formula, symmetry, case, functional, V/N [Å³/atom], experimental value
FeNi₉Cu₂, #123, +1.2% uniaxial strain along [001], EAM (force field), 11.1, -
CdO, Pm-3m, -, M06-SX, 12.1, CdO (Fm-3m): volume = 12.95 Å³/atom (diffraction)
AgAlSiTe₄, #82, +1.6% uniaxial strain along [001], PET-OMAD-S (machine-learned potential), 29.7, -
Ti3SiC4, P-6m2, -, GFN1-xTB (tight binding), 10.7, -